Simulation summary

Al1 Cr1 in P4/nmm, no. 129, V_{Cr} (q = 0) center, periodic cell with 32 atoms
functional: LAK
remark: doubtful
spin polarisation of the electronic states near the Fermi level: -4.73 %
total spin magnetic moment of the cell: 2.634 μ_B
largest local spin magnetic moment μ_spin: 2.628 μ_B

Hf1 Mg1 Zn2 in Fm-3m, no. 225, In_{Zn} center, 1/16 substitution
functional: r2SCAN+SOC
density of states N(E) averaged over approximately EF ± 0.4 eV: 0.350 states/eV per atom

alpha-CV2
functional: r2SCAN+D3(BJ)
cell volume per atom: 10.6 Å³ per atom
experimental value: volume 10.99 Å³/atom (diffraction)

Ge1 Hf1 N2 O1 (010) surface in Cc, no. 9, 9.3-Å-thick slab
functional: SG4
remark: doubtful: the cells may differ in a second way, such as a distortion that only some of them made, so their differences needn't come from the stated change
calculated bandgap: 1.76 eV